Calculated properties

At the DFT-PBEsol level, BGa2N4Y (Pm, #6) (remark: doubtful) shows a directional harmonic mean hole mass ⟨1/mh*⟩⁻¹ of 3.056 m₀. According to PET-OMAD-S (machine-learned potential), AlGa5N6 (Cm, #8) ((001) plane strained biaxially by +1.2%) has a volume per atom of 11 Å^3/atom. At the DFT-PBEsol level, Ca3SeSi (Imma, #74) ((001) plane strained biaxially by -3%) (remark: without LO-TO splitting) shows an ω_max(Γ) of 301 cm⁻¹. At the DFT-PBEsol level, cubic perovskite SrNbO3 (Pm-3m) (-1% uniaxial strain along [001]) (remark: doubtful) shows an average DOS within approximately ±0.2 eV of the Fermi level of 0.233 states/eV per atom. At the PET-OMat-S (machine-learned potential) level, N6Sc5Y (C2/m, #12) shows a bulk modulus K of 185 GPa. At the DFT-PBE level, high quartz (silica) shows a theoretical Eg of 5.6 eV. Measurements on SiO2 (phase not stated) find a band gap of 9.0 eV (300 K). According to DFT-PBE, MnGe (P213) (+1.5% biaxial strain in the (001) plane, other dimensions held) has a magnetic moment of 1.0 μB/atom. In experiments on unstrained MnGe (cubic B20 (FeSi type), P213), the saturation moment per atom is 1 μB (ceramic, high-field magnetisation). At the DFT-PBEsol level, AgLa2Li3 (R-3m, #166) shows a theoretical Eg of 0.0 eV. According to MACE-MPA-0 (machine-learned potential), AlAsGa2P2 (P3m1, #156) has a G_VRH of 41.71 GPa, an aggregate Young's modulus Y (VRH) of 107.1 GPa, a C11 of 147.0 GPa, a C12 of 55.83 GPa, a C13 of 46.28 GPa and a C33 of 151.2 GPa. According to PET-OMat-S (machine-learned potential), GePt4Si (C2/m, #12) has a volume per atom of 16 Å^3/atom. According to DFT-PBE, HfMnV (Imma, #74) has a volume per atom of 15 Å^3/atom. According to r2SCAN+D3(BJ), SSe3TaW (Pm, #6) (uniaxial strain ∥ [100]: +3%) has an average DOS within approximately ±0.4 eV of the Fermi level of 0.297 states/eV per atom, a ΔE vs. the undeformed cell of 10.02 meV per atom and a uniaxial normal stress (compression negative) of 5.219 GPa. According to DFT-PBEsol, Hf3O8Zr (P-42m, #111) (remark: doubtful: two programs disagree under PBEsol) has a total (electronic + ionic) dielectric constant of 71. At the DFT-PBE level, TeSe2 (P43212) (+2% biaxial strain in the (110) plane) shows an electron effective mass m* of 0.27 m₀. At the DFT-r2SCAN level, Ga3InSe4 (P3m1, #156) ((0001) plane strained biaxially by -0.5%) shows a theoretical Eg of 1.1 eV. According to PBE+U, KNiAsO4 (R-3) has a formation energy of -1.8 eV atom⁻¹. At the DFT (LDA) level, PtS4Zr (C2/m, #12) (remark: doubtful: it includes the strain energy of another functional's geometry) shows a formation energy of -1.1 eV atom⁻¹. At the DFT-r2SCAN level, CHfP3Ti3 (R3m, #160) shows an average DOS within approximately ±0.2 eV of the Fermi level of 0.466 states/eV per atom. According to DFT-PBE, In2AlAs3 (P3m1) has a ρ of 4.846 g/cm³, an average distance from each atom to its closest neighbor of 2.583 angstrom, a unit-cell parameter a of 4.264 angstrom, a c of 20.95 angstrom and a ⟨d⟩ from the As site to its 4 NNs of 2.615 angstrom. At the PBEsol+SOC level, BInP2 (P-3m1, #164) shows an average DOS within approximately ±0.2 eV of the Fermi level of 0.360 states/eV per atom. According to DFT-PBE, scandium(III) sulfide (Sc2S3) (C2/m, #12) (uniaxial strain ∥ [010]: +0.5%) has a unit-cell parameter a of 6.403 angstrom, a unit-cell edge length b of 11.14 angstrom, a c of 6.381 angstrom, a ρ of 2.882 g/cm³, an average distance from each atom to its closest neighbor of 2.562 angstrom and a distance from sulfur to the closest atom in its first coordination shell of 2.557 angstrom. As measured, unstrained Sc2S3 (Fddd) has a density of 2.89 g/cm³ (pycnometer). According to CHGNet 0.3.0+D3(BJ) (machine-learned potential), rhombohedral barium titanate (uniaxial strain ∥ [0001]: -0.8%) has a ΔE vs. the undeformed cell of 0.572 meV per atom and a uniaxial normal stress (compression negative) of -1.772 GPa. According to DFT-PBEsol, Co3Fe (Pm-3m, #221) (remark: doubtful) has an average DOS within approximately ±0.2 eV of the Fermi level of 1.110 states/eV per atom, a spin polarisation in the vicinity of the Fermi level of -54.45 %, a C11 of 291.0 GPa, a C12 of 186.7 GPa, a Poisson's ratio νH in the Hill approximation of 0.308 and a speed of sound (longitudinal, polycrystalline) of 6.204 km/s. At the DFT-PBE level, GaN3ScY (Imm2, #44) (remark: doubtful: it includes the strain energy of another functional's geometry) shows a formation energy of -1.3 eV atom⁻¹. At the GLLB-SC level, cubic cesium antimonide (Fm-3m, #225) (uniaxial strain ∥ [110]: +1.2%) shows an electron effective mass m* of 0.45 m₀. According to r2SCAN+rVV10, Ga2SeTe (R3m, #160) (remark: without LO-TO splitting) has an ω_max(Γ) of 295 cm⁻¹. At the DFT-PBEsol level, O5TiW (Pmn21, #31) shows a formation energy of -2.5 eV atom⁻¹. At the DFT-PBEsol level, Al4MgO8Pb (F-43m, #216) (using the MgCdAl4O8 cell parameters) (remark: doubtful) shows a directional harmonic mean hole mass ⟨1/mh*⟩⁻¹ of 1.827 m₀. According to PET-OMAD-S (machine-learned potential), In2NP (P-4m2, #115) has a G_VRH of 38.97 GPa, an aggregate Young's modulus Y (VRH) of 102.3 GPa, a C11 of 169.7 GPa, a C12 of 36.29 GPa, a C13 of 70.82 GPa and a C33 of 124.8 GPa. At the DFT (LDA) level, cubic perovskite potassium chromium trifluoride (at p = 4 GPa) shows a magnetic moment of 0.8 μB/atom. At the rigid-ion Morse (force field) level, O7Sc2Sn2 (Fd-3m, #227) shows a volume per atom of 12 Å^3/atom. According to DFT-PBEsol, CsMn2P2 (I4/mmm, #139) ((001) plane strained biaxially by +0.8%) has a unit-cell parameter a of 3.787 angstrom, a c of 14.40 angstrom, a ρ of 4.902 g/cm³, an average distance from each atom to its closest neighbor of 2.519 angstrom, a distance from manganese to the closest atom in its first coordination shell of 2.253 angstrom and a longest center-to-vertex distance in the Mn coordination polyhedron of 2.253 angstrom. Experiment gives unstrained CsMn2P2 (I4/mmm) a = 4.074, c = 14.12 Å (10 K, X-ray powder diffraction).